Crystal; Space group; Case; Method; Remark; Result; measured
sodium lutetium sulfide; R3̄m, no. 166; -; r²SCAN; -; magnetic moment 0.0 μB/atom; -
NiMn₂FeO₆; P1, no. 1; -; r²SCAN; -; magnetic moment 0.0 μB/atom; -
TiTaNb; I4mm; -; r²SCAN; -; magnetic moment 0.0 μB/atom; -
YFeI; P3̄m1, no. 164; -; r2SCAN+rVV10; -; formation energy -0.7 eV/atom; -
Tl₂Sr₂CaCu₂O₈; I4/mmm, no. 139; -; r²SCAN; -; "largest atomic moment 0.40 μB; magnetisation 0.00 T; size of the spin polarisation at Fermi level 0.0 %; lead of parallel spins over the best other order -24 meV per magnetic atom"; -
MnPt₃; P6₃/mmc, no. 194; -; r²SCAN; -; formation energy -0.4 eV/atom; -
WPt; Pmma, no. 51; -; r²SCAN; -; "density 20.63 g/cm³; energy above competing phases 18 meV/atom; cohesive energy 7.07 eV/atom; states at Fermi level 0.60 per eV per atom"; -
La₁₃Tc₂Ag₄; Immm, no. 71; no spin; r²SCAN; -; "density 6.70 g/cm³; cohesive energy 4.04 eV/atom; states at Fermi level 0.991 per eV per atom"; -
ZnCoFe₄O₈; F4̄3m, no. 216; element: Fe; PET-OMat, harmonic, on a structure that the potential relaxed and DFT didn't; -; "lowest optical phonon at Γ (negative if imaginary) by a learned potential 134 cm⁻¹; highest phonon at Γ without the LO shift by a learned potential 642 cm⁻¹; lowest phonon among the waves that double the cell (negative if imaginary) by a learned potential 89 cm⁻¹; most imaginary phonon (negative, or 0 if there is none) by a learned potential 0 cm⁻¹; top of the phonon spectrum by a learned potential 646 cm⁻¹; mean phonon frequency by a learned potential 341 cm⁻¹"; ZnCoFe4O8 (alloy, Fd-3m): highest zone-centre phonon = 683 cm⁻¹ (nanostructure, Raman)
LiAuBr₄; P4̄2c, no. 112; -; HSE06; -; magnetic moment 0.0 μB/atom; -
Ta2WMo3P2; Fmm2; -; r²SCAN; -; formation energy -0.5 eV/atom; -
KDP (monobasic potassium phosphate); I4̄2d, no. 122; -; r²SCAN; -; calculated band gap 6.5 eV; band gap = 7.6 eV (tetragonal paraelectric)
PaHf₂O₆; P4₂/mnm, no. 136; -; PBE; -; "density 9.01 g/cm³; energy above competing phases 115 meV/atom; cohesive energy 7.66 eV/atom; states at Fermi level 0.17 per eV per atom"; -
LaTcGe; P4/nmm; -; r²SCAN; -; magnetic moment 0.0 μB/atom; -
beta-sodium ferrite; -; -; r2SCAN+U; -; formation energy -1.8 eV/atom; formation enthalpy = -698.3 kJ/mol, or -1.809 eV/atom (orthorhombic, 298 K)
HfVF₆; R3̄, no. 148; -; r2SCAN+U; -; "shear modulus 17 GPa; Young's modulus 28 GPa"; -
Lu₂HfO₅; C2/c, no. 15; -; PBE; -; calculated band gap 4.5 eV; -
AlSe₄S₂Br₃; P1̄, no. 2; -; r2SCAN+D4; -; calculated least direct gap 2.06 eV; -
La₂NiAlO₆; C2/m, no. 12; double counting: following, kelvin: 600; PBEsol+DMFT at 600 K; -; magnetic ions' share of the states at the poorer edge of that gap 0.0 %; -
Ba2TiReO6; P4/mmm; -; r²SCAN; -; volume 13 Å³/atom; -
Sr4Fe4O11; P4/mmm; -; r2SCAN+U; -; "largest atomic moment 3.80 μB; magnetisation 0.00 T; lead of parallel spins over the best other order -128 meV per magnetic atom"; Sr4Fe4O11 (Cmmm): ordered moment = 3.55 μB (for Fe, the largest, as the other Fe site stays paramagnetic)
ScNiGa; Pnma; -; r²SCAN; -; "density 6.18 g/cm³; energy above competing phases -33 meV/atom; cohesive energy 4.52 eV/atom; states at Fermi level 0.58 per eV per atom"; -
Ni₂BO₄; Fd3̄m, no. 227; -; r²SCAN; -; "shear modulus 77 GPa; Young's modulus 211 GPa"; -
Mn₉Be₅Si₁₃; I4mm, no. 107; -; r²SCAN; the magnetic order is undecided; "largest atomic moment 0.16 μB; magnetisation 0.03 T; size of the spin polarisation at Fermi level 61 %; lead of parallel spins over the best other order 1 meV per magnetic atom"; -